Computed values

AgBiS2 [I41/amd] by PET-OMat-S (machine-learned potential) => energy relative to the R-3m structure 33.90 meV/atom
MoReS3Se [P3m1] by r2SCAN+rVV10 => net magnetic moment 0.1 μB per atom
BiSbTe3, 2D form, both in-plane lattice constants changed by +3.2% by DFT (PBEsol) => lowest optical phonon at the zone centre (negative if imaginary) 42.05 cm⁻¹
CsLuTi2O6 [P4/mmm] by MACE-MPA-0 (machine-learned potential) => elastic constant C44 20.01 GPa
CuGaI4 [P2/m], under an applied pressure of 3 GPa by r2SCAN+D3(BJ) => longest distance from Cu to its first shell of neighbours 2.768 Å, change in volume -9.534 %
Co3Cu [I4/mmm], biaxial ε_∥ = -1.6%, (110) plane by DFT (PBEsol) => density of states within about 0.2 eV of the Fermi level 1.233 states/eV per atom, mean Fermi velocity 2.492 10⁵ m/s, spin polarisation near the Fermi level -73.96 %, largest spin moment on one atom 1.712 μB, mean in-plane stress, positive in tension -6.478 GPa
TiVMoN3 [P3m1], under an applied pressure of 4.5 GPa by DFT (PBE) => lattice constant a 2.936 Å, lattice constant c 7.513 Å, density 7.011 g/cm³, mean distance to the nearest neighbour 2.083 Å
γ-CuTi-type TiAg by PET-OMat-S (machine-learned potential) => volume 17 Å³ per atom [expt.: TiAg (P4/mmm): volume = 17.17 Å³/atom (diffraction)]
KFeSe2 [C2/c], biaxial ε_∥ = -0.75%, (001) plane by DFT (PBEsol) => largest spin moment on one atom 2.683 μB, energy relative to the unstrained cell 0.450 meV/atom, mean in-plane stress, positive in tension -0.309 GPa [expt.: unstrained KFeSe2 (C2/c): ordered moment = 3 μB (powder, for Fe, neutron diffraction)]
Co3PtSi4 [R3] by DFT (PBEsol) => formation energy -0.6 eV per atom
lead zirconate titanate 50/50 [Pmm2] by DFT (PBE) => volume 14 Å³ per atom
TaNbP2 [Pc], biaxial ε_∥ = -1.5%, (001) plane by DFT (PBEsol) => energy relative to the unstrained cell 9.353 meV/atom, mean in-plane stress, positive in tension -6.187 GPa
BaCaZr2O6 [I-42m] by SCAN => hole mass (harmonic mean over directions) 1.357 m_e
InGaN2 [P-4m2] by SevenNet-l3i5 (machine-learned potential) => elastic constant C44 95.42 GPa, Poisson's ratio (Hill average) 0.306, Vickers hardness (empirical estimate) 9.934 GPa, longitudinal speed of sound in a polycrystal 6.067 km/s, transverse speed of sound in a polycrystal 3.210 km/s, elastic Debye temperature 445.1 K
HfZr3O8 [P-42m] by hybrid DFT (HSE06) => calculated smallest direct gap 5.919 eV
titanium(IV) oxide [P3121], uniaxially strained by -1.5% along [0001] by DFT (PBE) => lattice constant a 5.788 Å, lattice constant c 6.225 Å, density 2.203 g/cm³, mean distance to the nearest neighbour 1.819 Å, shortest distance from O to its first shell of neighbours 1.819 Å, longest distance from O to its first shell of neighbours 1.819 Å [expt.: unstrained TiO2 (phase not stated): density = 4.2 g/cm³ (300 K)]